DFT results

With PBEsol, we obtain for a (111)-oriented L12 Pt₃Mn surface (space group #221) (t_film = 20.1 Å) a net moment of 1.07 μB per atom.
With r2SCAN, we obtain for a (001)-oriented Co₄Ru surface (space group #12) (t_film = 5.3 Å) a net moment of 1.67 μB per atom.
Calculations on BaSr2Co3O6 (space group C2) with PBE yield a net moment of 0.75 μB per atom.
With LDA, we obtain for GaFeMnAs (space group #4) a net moment of 0.78 μB per atom.
Calculations on NiPtCoFe (space group #8) with TPSS yield a net moment of 1.33 μB per atom. Experimentally, NiPtCoFe (alloy, Fm-3m) has a saturation moment per atom of 1.452 μB (50 K, isothermal magnetization).
With LAK, we obtain for NiCoWFe (space group #67) a net moment of 0.65 μB per atom.
With AM05, we obtain for a (001)-oriented slab of iron diantimonide (FeSb₂) (≈8 Å thick, Fe → Ni substitution at the outermost Fe sites) a net moment of 0.25 μB per atom.
With PBE, we obtain for a (110)-oriented NiVSi surface (space group #216) (t_film = 5.8 Å) a net moment of 0.11 μB per atom.
Calculations on CoFe (space group Pm-3m) with PBEsol yield a net moment of 2.21 μB per atom. In experiments on it, the saturation moment per atom is 2.4 μB (nearly complete atomic order).
With PBEsol, we obtain for a (110)-oriented Ni₂CoFeB₂ surface (space group #42) (t_film = 5.4 Å) a net moment of 0.59 μB per atom.
With LDA, we obtain for an atomically thin sheet of CdCl2-type manganese(II) chloride (2L) (remark: not the ground state) a net moment of 1.67 μB per atom.
With PBE, we obtain for an atomically thin sheet of CdI2-type iron(II) bromide (layer count 1) a net moment of 1.33 μB per atom.
With PW91, we obtain for a (10-10)-oriented L11 CuNi surface (space group #166) (t_film = 4.3 Å) a net moment of 0.22 μB per atom.
With SCAN, we obtain for a sheet of CrSBr (space group Pmmn) (2 layers) a net moment of 1.00 μB per atom.
With PBE, we obtain for RhCo (space group R-3m) a net moment of 1.12 μB per atom.
Calculations on SmNaS₂ (space group #166) with LDA yield a net moment of 1.25 μB per atom.